Simulation summary

vdW-DF-cx gives zero-dimensional perovskite Cs4PbBr6 a volume per atom of 41.8 A^3/atom. In experiments on it, the volume is 42.84 Å³/atom (diffraction).
r2SCAN gives Pb3Bi(PO4)3 (Cc) an enthalpy of formation of -2.08 eV/atom.
r²SCANh predicts that KH3Se2O6 (Pbcn) has a computed electronic band gap of 6.09 eV. Measurements on it find an optical gap of 4.88 eV (single crystal, 293 K, optical absorption edge).
PBEsol, Reuss's bound at 300 K, on the crystal relaxed again in that predicts that CoP (Pnma) has a bulk modulus of 209 GPa.
vdW-DF3-opt2 gives C15 YRh2 a unit-cell edge length a of 7.486 angstrom. When it is measured, a = 7.489 Å (C15 (MgCu2 type)).
rVV10 gives K3GdF6 (P21/c) a volume per atom of 18.9 A^3/atom.
RPBE gives cubic BaSnO3 (Pm-3m) a polycrystalline shear modulus G of 82.6 GPa, a Young's modulus (isotropic average) of 202 GPa, a ν_iso of 0.222, an elastic tensor component C11 of 226 GPa, an elastic tensor component C12 of 68.7 GPa and an elastic tensor component C13 of 68.7 GPa. Experiment gives it a shear modulus of 99.9 GPa (cubic, ceramic, 298 K, about 95% dense), a Young's modulus of 244 GPa (cubic, ceramic, 298 K, about 95% dense) and a Poisson's ratio of 0.22 (ceramic, 298 K, 95% dense, derived from measured E and G).
PBE0 predicts that HoVO4 (I41/amd) (remark: 4f levels left out) has a computed electronic band gap of 5.35 eV. In experiments on it, the band gap is 3.79 eV (optical absorption).
r²SCAN+D4 gives TlBiTe2 (R-3m) a unit-cell edge length a of 4.540 angstrom and a cell parameter along the c axis of 24.177 angstrom. As measured, TlBiTe2 (R-3m) has a = 4.527 Å (X-ray diffraction).
PBEsol gives YAH (YAlO3) an enthalpy of formation of -3.32 eV/atom. Measurements on YAlO3 (perovskite, Pnma) find a formation enthalpy of -1813.4 kJ/mol (298 K).
PBE0 predicts that Cs2HgSn3S8 (P212121) has a computed electronic band gap of 3.62 eV. When it is measured, the band gap is 2.72 eV (orthorhombic).
BLYP gives Re3B (Cmcm) a volume per atom of 13.0 A^3/atom. When it is measured, the volume is 12.21 Å³/atom (diffraction).
HSE06+D3 gives CsLiSO4 (Pnma) a volume per atom of 15.6 A^3/atom. Experimentally, it has a volume of 16.19 Å³/atom (diffraction).
rVV10 gives CrBr3 (R-3) a net spin moment of 0.75 μB per atom. When it is measured, the saturation moment per atom is 0.769 μB (rhombohedral layered, single crystal, 2 K, SQUID magnetometry).
rev-vdW-DF2 predicts that GdVO4 (I41/amd) has a Gd spin magnetic moment m_s of 6.82 μ_B.
BEEF-vdW gives InN (remark: without LO-TO splitting) a highest optical phonon frequency at Γ of 533 cm^-1. Measurements on InN (F-43m) find a highest zone-centre phonon of 457 cm⁻¹ (film, Raman scattering).
HSEsol predicts that cubic Rb2S has a unit-cell edge length a of 7.665 angstrom. When it is measured, a = 7.65 Å (antifluorite).
HSE06+D3 predicts that B1 KBr has a highest Γ-point phonon frequency including LO-TO splitting of 172 cm^-1 and a zone-center LO phonon frequency of 172 cm^-1. Measurements on it find a zone-centre LO phonon of 168 cm⁻¹ (low-temperature value where available).
HSEsol predicts that Cu2SnS3 (Cc) has a volume per atom of 19.6 A^3/atom. When it is measured, the volume is 20.11 Å³/atom (diffraction).
HSE06 gives CuSiO3·H2O (R-3) a computed smallest direct gap of 4.33 eV. Experimentally, it has a band gap of 3.8 eV (rhombohedral dioptase, hexahydrate, powder, 300 K, UV-VIS reflectance).
r²SCAN+D3 gives wolframite InTaO4 (P2/c) a volume per atom of 12.0 A^3/atom. In the lab, it shows a volume of 11.98 Å³/atom (diffraction).
HSE06 predicts that BaSrTi2O6 (Fm-3m) has a unit-cell edge length a of 7.876 angstrom.
B3LYP predicts that rocksalt BaO (Fm-3m) has a unit-cell edge length a of 5.600 angstrom. Experiment gives BaO (Fm-3m) a = 5.52 Å.
vdW-DF3-opt2 gives ZrGeO4 (I41/a) an enthalpy of formation of -2.76 eV/atom.
PET-OMATPES (a learned potential that was trained on r²SCAN), at its own relaxed structure and not DFT's predicts that Cr2N (P-31m) has an enthalpy of formation of -0.43 eV/atom. In the lab, Cr2N (P-31m) shows a formation enthalpy of -30.5 kcal/mol (298 K).
RPBE predicts that GdAs (Fm-3m) has a unit-cell edge length a of 5.951 angstrom. When it is measured, a = 5.86 Å (NaCl structure).
PBEsol predicts that monoclinic Li2ZrO3 has a unit-cell edge length a of 5.338 angstrom, a b of 9.017 angstrom, a cell parameter along the c axis of 5.369 angstrom and a unit-cell angle β of 111.74 deg. Experiment gives Li2ZrO3 (C2/c) a = 5.422, b = 9.022, c = 5.419 Å (neutron powder diffraction, on the paper's own axes).
revTPSS predicts that L12 ScPt3 (Pm-3m) has a unit-cell edge length a of 3.955 angstrom. Measurements on it find a = 3.958 Å (diffraction).
PBEsol predicts that yttrium aluminum garnet (Y3Al5O12) has a computed smallest direct gap of 4.50 eV. Experimentally, it has a band gap of 8.0 eV.
vdW-DF-cx gives CaCu5-type LaNi5 a unit-cell edge length a of 4.930 angstrom and a cell parameter along the c axis of 3.931 angstrom. In experiments on it, a = 5.017, c = 3.977 Å (CaCu5 type, 298 K).
HSE06 predicts that In2BP3O12 (P63/m) has a computed smallest direct gap of 6.07 eV.
HSE06, corrected for spin-orbit coupling gives stannite-type Cu2CoSnS4 a computed electronic band gap of 1.67 eV.